Computed values

Be2Ir5MgB2 (Cmmm); r²SCAN; net spin moment: 0.00 μ_B/atom
Cs3BiTe4 (Cmc21); GGA-PBE; net spin moment: 0.00 μ_B/atom
Al2EuGe2 (P-3m1); r²SCAN; net spin moment: 1.39 μ_B/atom; vs experiment: saturation moment per atom = 1.4 μB (trigonal CaAl2Si2-type, single crystal, 2 K, isothermal magnetization)
ilmenite-type manganese metastannate; GGA-PBE; net spin moment: 0.00 μ_B/atom
PdNiGe (P4/nmm); GGA-PBE; net spin moment: 0.00 μ_B/atom
Cd(OH)2·4H2O (P1); r²SCAN+rVV10; net spin moment: 0.00 μ_B/atom
Co2IBr3 (P2221); r²SCAN; net spin moment: 0.00 μ_B/atom
KLiSrH4 (I4mm); r²SCAN; net spin moment: 0.00 μ_B/atom
aluminium hydride (R-3c); r²SCAN; net spin moment: 0.00 μ_B/atom
Cs2KGaP2 (Ibam); r²SCAN; net spin moment: 0.00 μ_B/atom
TaHfGe (P4/nmm); r²SCAN; net spin moment: 0.00 μ_B/atom
Fr2GeF6 (Fm-3m); r²SCAN+rVV10; net spin moment: 0.00 μ_B/atom
LiNaO (C2/m); r²SCAN; net spin moment: 0.00 μ_B/atom
MgBaTe2 (I4/mcm); r²SCAN+rVV10; net spin moment: 0.00 μ_B/atom
AgNaK2F6 (Fm-3m); HSE; net spin moment: 0.00 μ_B/atom
Ni3Sc2Si (P63/mmc); GGA-PBE; net spin moment: 0.00 μ_B/atom